Crystal & Space group & Case & Method & Remark & net magnetization [Bohr magnetons per atom] & measured \\
\hline
NiAs-type CrTe & - & - & PBEsol & - & 1.7 & saturation moment per atom = 1.25 μB (0 K) \\
Ti$_{2}$CuPdAl$_{2}$ & C2/m & - & HSE06 & - & 0.5 & - \\
Mg$_{6}$LaTi & P4/mmm & - & r2SCAN & not the ground state & 0.2 & - \\
NaTiSe$_{2}$ & I$\bar{4}$m2 & - & PBEsol & - & 0.2 & - \\
PtNi$_{2}$ & Cmcm & - & r2SCAN & - & 0.7 & - \\
1T-VTe$_{2}$ & P$\bar{3}$m1 & -4.5% biaxial strain in the (0001) plane & rVV10 & - & 0.3 & - \\
Pb2Fe2OS2F2 & I4/mmm & at 4 GPa & AM05 & - & 0.8 & - \\
YVOSe$_{2}$ & C2/m & - & r2SCAN+D3(BJ) & - & 0.4 & - \\
Cd$_{2}$MnSe$_{3}$ & P6$_{3}$mc & on the lattice of Cd2MnS3 & HISS & - & 0.8 & - \\
Ba$_{2}$ZrFeO$_{6}$ & Fm$\bar{3}$m & - & MS-B86bl & - & 0.2 & - \\
MnPt$_{2}$ & Immm & - & PBEsol & not the ground state & 1.1 & - \\
VGaCo2 & P4/mmm & - & r2SCAN-L & - & 0.5 & VGaCo2 (L2_1 cubic full Heusler, Fm-3m): saturation moment per atom = 0.4825 μB (0 K, vibrating sample magnetometry) \\
AuCrS2 & R-3m & +1% biaxial strain in the (10-10) plane & HSE06 & - & 0.0 & - \\
LaTi$_{2}$InC & P4/mmm & on the lattice of LaTi2AlC & r2SCAN+SOC & - & 0.3 & - \\
Ti2AlCu & P4/mmm & on the lattice of Ti2AlAg & N12 & - & 0.0 & - \\
CoNiCu & P3m1 & - & PBEsol & - & 0.7 & - \\
Ni$_{5}$Al & Cmmm & -3% uniaxial strain along [001] & PBEsol & - & 0.2 & - \\
Zr2Co2Ag & Immm & +1.5% biaxial strain in the (001) plane & PBEsol & - & 0.1 & - \\
VPtSi & Pnma & - & PBEsol & not the ground state & 0.3 & - \\
YNiRh & P$\bar{6}$m2 & on the lattice of YNiCu & LDA & - & 0.0 & - \\
elpasolite Cs$_{2}$NaFeCl$_{6}$ & - & +0.75% shear strain between [001] and [110] & mBEEF & - & 0.5 & - \\
Ta2Ti3CN4 & P-6m2 & - & r2SCAN & - & 0.3 & - \\
BaIrGeO$_{6}$ & P312 & - & HSEsol & not the ground state & 0.3 & - \\
Fr$_{2}$RhF$_{5}$ & P4/mmm & -1% biaxial strain in the (001) plane & r2SCAN+D3(BJ) & - & 0.0 & - \\